Computed values

Task: estimate the HSE06+D3 result for a sheet of SbGaSe2Te (Pm) (2 layers).
Answer: computed minimum direct band gap 0.902 eV

Q: What does HSE06 give for scheelite ScVO4?
A: The computed minimum direct band gap is 4.117 eV.
When ScVO4 (I41/amd) is measured, the optical gap is 3.49 eV (77 K, lowest band of the luminescence excitation spectrum).

Q: What does N12 give for LaYbO3 (Pnma) (remark: 4f levels left out)?
A: The computed minimum direct band gap is 3.876 eV.

Task: estimate the HSEsol result for a (010)-oriented surface of KHO (P2_1/c, monoclinic) (film 7.9 angstroms in thickness).
Answer: computed minimum direct band gap 4.311 eV

Q: What does HSE06 give for a (010)-oriented surface of CaV2O6 (C2/c, monoclinic) (film 9.8 angstroms in thickness)?
A: The computed minimum direct band gap is 4.837 eV.

Task: estimate the r2SCAN result for a (100)-oriented surface of BaAgSeF (P4/nmm, tetragonal) (film 8.6 angstroms in thickness).
Answer: computed minimum direct band gap 1.612 eV

Task: estimate the HSE06+D3(BJ) result for a 2D form of NbCoTe2 (P3m1, trigonal) (number of layers: 1).
Answer: computed minimum direct band gap 0.971 eV

Q: What does HSE12 give for a 2D form of SnTeS4 (C2/m, monoclinic) (3-layer stack)?
A: The computed minimum direct band gap is 1.724 eV.

Q: What does SG4 give for a (001)-oriented surface of In2SnO5 (Cmcm, orthorhombic) (film 10.5 angstroms in thickness)?
A: The computed minimum direct band gap is 1.540 eV.

Task: estimate the PBEsol result for a (10-10)-oriented surface of SrNiO3 (P6_3mc, hexagonal) (film 13.9 angstroms in thickness).
Answer: computed minimum direct band gap 1.313 eV

Q: What does HSE03 give for Pb4SnTe5 (Immm)?
A: The computed minimum direct band gap is 0.797 eV.
Experiment gives Pb0.8Sn0.2Te (alloy, Fm-3m) a band gap of 0.21 eV (300 K, p-type, near-surface region, from extrapolation of capacitance curve, electrolyte capacitance-voltage).

Task: estimate the LDA result for a (10-10)-oriented surface of CdCN2 (R-3m, rhombohedral) (film 6.1 angstroms in thickness).
Answer: computed minimum direct band gap 0.558 eV

Task: estimate the HSEsol result for the (010) surface of Cu2HgSiSeTe3 (Cm) (4.3 Å film) (remark: doubtful: the cells may differ in a second way, such as a distortion that only some of them made, so their differences needn't come from the stated change).
Answer: computed minimum direct band gap 1.804 eV

Task: estimate the HSE12s result for K2Ag2GeS4 (Fddd, orthorhombic).
Answer: computed minimum direct band gap 2.929 eV

Task: estimate the HSE06 result for the (11-20) surface of AcGaF6 (R-3m) (7.1 Å film).
Answer: computed minimum direct band gap 8.445 eV

Task: estimate the HSE06 result for a (100)-cut slab of SrTeO4 (thickness ~8 Å, Se replacing the outermost O atoms).
Answer: computed minimum direct band gap 1.876 eV